Computed values

| formula | space group | method | result | expt. |
|---|---|---|---|---|
| BiGdSr₂O₆ | P2₁/c, no. 14 | HSE06 | calculated smallest direct band-gap energy E_g,dir 3.91 eV | - |
| β-MoZnO₄ | - | HSE06 | calculated smallest direct band-gap energy E_g,dir 3.53 eV | band gap 3.22 eV (wolframite) |
| Ca₂P₆O₁₇ | P2₁, no. 4 | r2SCAN | calculated smallest direct band-gap energy E_g,dir 6.39 eV | - |
| BeCdGe2As4 | I-42m | HSE06 | calculated smallest direct band-gap energy E_g,dir 0.31 eV; D_calc 5.27 g cm⁻³; energy relative to competing phases 52 meV atom⁻¹ | - |
| ZnBiRbTe₃ | Cmcm, no. 63 | HSE06 | calculated smallest direct band-gap energy E_g,dir 1.17 eV; calculated energy gap including spin-orbit interaction 0.50 eV; D_calc 5.69 g cm⁻³; energy relative to competing phases 7 meV atom⁻¹ | - |
| In₄Ba₅Sb₆ | Pmmn, no. 59 | HSE06 | calculated smallest direct band-gap energy E_g,dir 0.75 eV; calculated energy gap including spin-orbit interaction 0.67 eV | - |
| Na25Bi3O18 | P-3 | HSE06 | calculated smallest direct band-gap energy E_g,dir 1.82 eV | - |
| RbMgCO₃F | P-62m, no. 189 | HSE06 | calculated smallest direct band-gap energy E_g,dir 6.80 eV | - |
| CaMgF4 | C2/c | HSE06 | calculated smallest direct band-gap energy E_g,dir 9.33 eV | - |
| AlZnCuTe₃ | Cm, no. 8 | HSE06 | calculated smallest direct band-gap energy E_g,dir 1.82 eV; calculated energy gap including spin-orbit interaction 1.64 eV | - |
| CuAlTeS | Cc | HSE06 | calculated smallest direct band-gap energy E_g,dir 2.51 eV; D_calc 4.56 g cm⁻³; energy relative to competing phases 43 meV atom⁻¹ | - |
| AgCd2InSe4 | Pmn21 | HSE06 | calculated smallest direct band-gap energy E_g,dir 1.29 eV | - |
| AgCuHgGeSe4 | I-4 | HSE06 | calculated smallest direct band-gap energy E_g,dir 0.42 eV; calculated energy gap including spin-orbit interaction 0.34 eV | - |
| PtLuF₇ | P2₁/c, no. 14 | r2SCAN | calculated smallest direct band-gap energy E_g,dir 2.87 eV | - |
| MgBaF₄ | Cmc2₁, no. 36 | HSE06 | calculated smallest direct band-gap energy E_g,dir 9.47 eV | optical gap 9.5 eV (absorption onset from transmission and excitation spectra) |
| AlCuTeSe | Cc, no. 9 | r2SCAN | calculated smallest direct band-gap energy E_g,dir 1.52 eV | - |
| Ta₂FeMg₂O₈ | C2/c, no. 15 | r²SCAN+U | calculated smallest direct band-gap energy E_g,dir 2.71 eV; calculated energy gap including spin-orbit interaction 2.62 eV | - |
| ZnSb₂O₄ | P4₂/mbc, no. 135 | HSEsol | calculated smallest direct band-gap energy E_g,dir 3.53 eV; D_calc 5.88 g cm⁻³; energy relative to competing phases 1 meV atom⁻¹ | - |
| ZnBa₂TeO₆ | C2/m, no. 12 | r²SCANh | calculated smallest direct band-gap energy E_g,dir 3.82 eV; calculated energy gap including spin-orbit interaction 3.82 eV; D_calc 6.68 g cm⁻³; energy relative to competing phases -45 meV atom⁻¹ | ZnBa2TeO6 (12-layer polytype, R-3m): band gap 3.52 eV (powder, UV-visible absorption) |
| Ta₂Bi₄O₁₁ | P-1, no. 2 | HSE06 | calculated smallest direct band-gap energy E_g,dir 4.14 eV; calculated energy gap including spin-orbit interaction 3.76 eV; D_calc 9.16 g cm⁻³; energy relative to competing phases -1 meV atom⁻¹ | Ta2Bi4O11 (phase not stated): density 9.306 g/cm³ (from XRD lattice parameters) |
| BeHg₃Te₄ | I-42m, no. 121 | HSE06 | calculated smallest direct band-gap energy E_g,dir 0.79 eV | - |
| Gd3InO6 | R-3 | HSE06 | calculated smallest direct band-gap energy E_g,dir 5.20 eV; calculated energy gap including spin-orbit interaction 4.96 eV | - |
| kesterite SnZnAg₂Te₄ | - | HSE06 | calculated smallest direct band-gap energy E_g,dir 0.88 eV | - |
| As₄Se₃ | Pnma, no. 62 | HSE06 | calculated smallest direct band-gap energy E_g,dir 2.11 eV | - |